Simulation summary

When orthorhombic calcium vanadium oxide (Ca4V3O7) [Immm, No. 71] is calculated with r²SCAN+U, the ΔEf is -2.67 eV per atom. We ran r²SCAN+rVV10 on orthorhombic HfGeF8 [Cccm, No. 66] and found that its ΔEf is -3.33 eV per atom. When orthorhombic niobium molybdenum oxide (NbMoO2) [Pmn21, No. 31] is calculated with r2SCAN, the ΔEf is -1.96 eV per atom. When trigonal Ti-Ta-Co compound TiTa2Co9 [P-3m1, No. 164] is calculated with r2SCAN, the ΔEf is -0.10 eV per atom. Measurements on IrGa (Pm-3m) find a formation enthalpy of -86.6 kJ/mol, or -0.4488 eV/atom (298 K, direct synthesis calorimetry). We ran r2SCAN on CsCl-type IrGa and found that its ΔEf is -0.43 eV per atom. When monoclinic Lu4FeSbO10 [P21/c, No. 14] is calculated with r²SCAN+U, the ΔEf is -3.07 eV per atom. When YRhZnSi [Cmcm] is calculated with r2SCAN, the ΔEf is -0.74 eV per atom. We ran r2SCAN on cubic cadmium titanium sulfide (CdTi2S4) [Fd-3m, No. 227] and found that its ΔEf is -1.35 eV per atom. We ran r²SCAN+rVV10 on CoHfS3 [Pnma] and found that its ΔEf is -1.14 eV per atom. When LaYHfSe5 [P21/c] is calculated with r²SCAN+rVV10, the ΔEf is -1.88 eV per atom. We ran HSE06 on hexagonal thallium lanthanum oxide (TlLaO3) [P63/mmc, No. 194] and found that its ΔEf is -2.10 eV per atom. We ran r²SCAN+rVV10 on monoclinic Mn2Te2Se [C2/m, No. 12] and found that its ΔEf is -0.57 eV per atom. When orthorhombic copper magnesium gold oxide (CuMgAuO2) [Pmm2, No. 25] is calculated with r2SCAN, the ΔEf is -1.45 eV per atom. When Cs4Os2O3Br9 [I4/mmm] is calculated with r²SCAN+rVV10, the ΔEf is -1.26 eV per atom. When orthorhombic manganese germanide (Mn5Ge3) [Pbam, No. 55] is calculated with r2SCAN, the ΔEf is -0.13 eV per atom. When Ga2SiS5 [I-42d] is calculated with r²SCAN+rVV10, the ΔEf is -0.77 eV per atom.